Simulation summary

## HfNbTi2O8 (Pmmm), at 4 GPa
AM05 results
calculated bandgap: 0.00 eV

## InAl2AsBi2 (Cm), on the lattice of InAl2AsSb2
r2SCAN+D3(BJ) results
calculated bandgap: 0.17 eV

## Li3BiO4 (Pmn21)
BLYP results
calculated bandgap: 1.16 eV

## PtPdGeSi (Pm), uniaxial [100] strain of +1.6%
r2SCAN results
calculated bandgap: 0.00 eV

## BiSbSe3 (R3m), uniaxial [11-20] strain of -0.5%
LDA results
calculated bandgap: 0.00 eV

## NiSe, sheet, biaxially strained in plane by +2%
PBE+SOC results
calculated bandgap: 0.00 eV

## Hf3RuN4 (R-3m)
LDA results
calculated bandgap: 0.00 eV

## GaInO3 (R32), uniaxially strained by +1.5% along [0001], zero transverse strain
HSE06@PBE results
calculated bandgap: 3.11 eV
observed: unstrained GaInO3 (β-Ga2O3 type, C2/m): band gap = 3.3 eV (approximate)

## CrGaS2Cl2, sheet, lattice parameters set to CrGaS2Br2 values
HSE06 results
calculated bandgap: 1.76 eV

## SD-Li2PNO2, +1% (010) biaxial strain
PBEsol results
calculated bandgap: 5.63 eV

## Ti2SiGe (Pmmm), +1.5% shear strain between [010] and [001]
PBEsol results
calculated bandgap: 0.00 eV

## LaSi2TaO8 (I-4m2)
HSE06 results
calculated bandgap: 4.52 eV

## Hf2TaC3 (C2/m), C2/m-ordered, unlike-pair fraction 50%
PBEsol results
calculated bandgap: 0.00 eV

## GaAl3O6 (R3)
WC results
calculated bandgap: 4.47 eV
observed: GaAl3O6 (alloy, R-3c): band gap = 7.88 eV (film, XPS energy-loss onset)

## α-NaAlO2, +1.2% (0001) biaxial strain
HSE06@PBE results
calculated bandgap: 6.24 eV

## LiSbCl2I2 (P3m1), at 3 GPa
PBE+D3(BJ) results
calculated bandgap: 1.56 eV

## ScBN2 (C2/m)
PBE results
calculated bandgap: 0.17 eV

## Cs2SnI6 (Fm-3m), -3% (001) biaxial strain
WC results
calculated bandgap: 0.00 eV

## Zn3SiO5 (P4/nmm), -0.5% biaxial strain in the (001) plane
PBE0@PBE results
calculated bandgap: 4.22 eV

## Al2S3 (R-3c), (0001)-plane biaxial strain: +3%, cell clamped out of plane
PBE results
calculated bandgap: 2.27 eV
observed: unstrained Al2S3 (α, P61): band gap = 4.1 eV (300 K)

## RhCo (P3m1), +2.4% (0001) biaxial strain
PBE results
calculated bandgap: 0.00 eV

## Au6CdZrSe6 (R3), at 4 GPa
HSEsol results
calculated bandgap: 0.73 eV

## HfWO5 (Pmn21), -1% (010) biaxial strain
PBE results
remark: doubtful: the k-points may have missed a band edge, or a crossing of bands
calculated bandgap: 0.87 eV

## Cu3TaAs2I2 (Cc)
PBEsol results
calculated bandgap: 0.43 eV

## CaZnCl4, sheet, on the lattice of CaCdCl4
PBE+D3(BJ) results
calculated bandgap: 3.82 eV

## CsYCdN2 (P-4m2)
LDA results
calculated bandgap: 0.23 eV

## Na2BaMgPNO8 (P3)
GLLB-SC results
calculated bandgap: 7.75 eV

## hexagonal BaTiO3 (P63/mmc)
HSE06 results
calculated bandgap: 3.26 eV
observed: BaTiO3 (P4mm): band gap = 3.2 eV (undoped)

## In2Ga2SSe3 (P3m1), -3% uniaxial strain along [11-20], other dimensions held
PBEsol results
calculated bandgap: 0.55 eV

## WS2, sheet
PBEsol results
calculated bandgap: 1.94 eV

## HfS2 (P-3m1), lattice parameters set to HfSe2 values
optB88-vdW results
calculated bandgap: 1.48 eV
observed: HfS2 (P-3m1): band gap = 1.96 eV (n-type)

## BAlN2 (P3m1)
PBE0 results
calculated bandgap: 6.26 eV